First-principles data

BaZnF4 (barium zinc fluoride) (space group I4_1/a); r2SCAN; V/N: 17 Å³ per atom; vs measured: BaZnF4 (Cmc21): volume = 14.93 Å³/atom (290 K, diffraction)